Calculated properties

[HSE06 hybrid DFT] InGa3Al2N6 (P31m): calculated minimum direct band gap = 3.382 eV, harmonic mean of the directional hole effective masses = 0.548 m_0
[GGA-PBEsol] potassium hexafluoroarsenate (KAsF₆) (C2/m), (010) facet, 15.4 Å film: calculated minimum direct band gap = 5.503 eV
[DFT-LDA] Ga₂BN₃ (Imm2): calculated minimum direct band gap = 2.765 eV
[r²SCAN+D3(BJ)] ZrSHBr (R3m): calculated minimum direct band gap = 2.441 eV
[HISS+SOC] Cs₂GeBr₆ (Fm-3m): calculated minimum direct band gap = 2.477 eV, harmonic mean of the directional hole effective masses = 1.450 m_0
[vdW-DF3-opt2] LaTaN₂O (Pmc2₁): calculated minimum direct band gap = 1.571 eV; vs expt.: LaTaN2O (alloy, Imma): band gap = 2.0 eV (optical measurement)
[HISS] ordered Hf₀.₆Ti₀.₄S₂ (C2/m), atomically thin sheet, 1 layer: calculated minimum direct band gap = 1.780 eV
[GGA-PBEsol] (001)-oriented KAs surface (P2₁2₁2₁), 11.5 Å film: calculated minimum direct band gap = 0.931 eV
[HSE06 hybrid DFT] Ca2CdAsSb (Cmc21): calculated minimum direct band gap = 1.323 eV
[HSE06 hybrid DFT] (100)-oriented Ba₂Ca₂SbBiS surface (I4mm), 10.4 Å film: calculated minimum direct band gap = 1.316 eV
[rVV10] WSSe (Pnma): calculated minimum direct band gap = 1.294 eV; vs expt.: WSSe (alloy, P63/mmc): optical gap = 1.77 eV (1 layer, micro-photoluminescence peak)
[HSE06 hybrid DFT] (11-20)-oriented KNaCd₂Sb₂ surface (P-3m1), 9.6 Å film: calculated minimum direct band gap = 1.145 eV
[HSE06 hybrid DFT] TiRhAs (F-43m), (110) surface, 8.2 Å film: calculated minimum direct band gap = 0.634 eV
[DFT-LDA] ScSb5Se3Te6 (Cm), sheet, 1 layer: calculated minimum direct band gap = 1.021 eV
[HSE06 hybrid DFT] SnS (P4/nmm), (001) surface, 5.7 Å film: calculated minimum direct band gap = 1.847 eV; vs expt.: bulk SnS (α, orthorhombic): smallest direct gap = 1.3 eV
[HSE06+D3] H₂Cd₂O₃ (P-3m1): calculated minimum direct band gap = 2.194 eV
[HISS] (110)-oriented Ti₂FePtSb₂ surface (I-42d), 8.5 Å film: calculated minimum direct band gap = 0.939 eV
[HSE06 hybrid DFT] lead(II) iodide (PbI₂) (P3m1), atomically thin sheet, 4 layers: calculated minimum direct band gap = 3.017 eV; vs expt.: PbI2 (R-3m): band gap = 2.98 eV (film, 1 layer, scanning tunnelling spectroscopy)
[HISS] (100)-oriented ordered CdS₀.₂Se₀.₈ surface (I-4), 9.5 Å film: calculated minimum direct band gap = 2.007 eV
[r2SCAN meta-GGA] (10-11)-oriented ilmenite-type zinc metastannate surface (R-3), 17.5 Å film: calculated minimum direct band gap = 1.857 eV; vs expt.: bulk ZnSnO3 (R-3): band gap = 3.7 eV (powder, optical absorption)
[HSE06 hybrid DFT] MgSbSe₂Br, (110) slab, about 11 Å thick (on the ordered crystal's own axes), with I for the outermost Br: calculated minimum direct band gap = 2.400 eV
[HSE06 hybrid DFT] (010)-oriented MgBe₂S₃ surface (Cc), 5.5 Å film: calculated minimum direct band gap = 3.938 eV
[EV93] ordered Mg₀.₅Cd₀.₅S (Pna2₁): calculated minimum direct band gap = 3.018 eV
[HSEsol] LuH₂Br (R-3m), atomically thin sheet, 2 layers: calculated minimum direct band gap = 2.604 eV
[GGA-PBEsol] strontium metatantalate (SrTa₂O₆), (010) slab, about 8 Å thick (on the ordered crystal's own axes), with V for the outermost Ta: calculated minimum direct band gap = 2.582 eV
[HSEsol] Gd2S3-type Y2O3 (Pnma): calculated minimum direct band gap = 4.236 eV; vs expt.: Y2O3 (Ia-3): optical gap = 5.61 eV (polycrystal, Tauc analysis of the UV absorption edge)
[HSE12s] LaBrI₂ (Cmcm): calculated minimum direct band gap = 3.394 eV
[N12-SX] La2STe2 (Cmc21), (110) surface, 8.7 Å film: calculated minimum direct band gap = 1.986 eV
[HSE06 hybrid DFT] Y2BiSbO8 (Cmmm), (010) surface, 7.2 Å film: calculated minimum direct band gap = 2.410 eV
[HSE06 hybrid DFT] barium germanate (BaGeO₃) (P2₁2₁2₁), (100) facet, 4.6 Å film: calculated minimum direct band gap = 5.532 eV
[HSE06 hybrid DFT] (11-20)-oriented CsTlO₂ surface (R-3m), 3.5 Å film: calculated minimum direct band gap = 3.232 eV
[HSE06 hybrid DFT] Cd₅OS₄ (I-4m2): calculated minimum direct band gap = 1.709 eV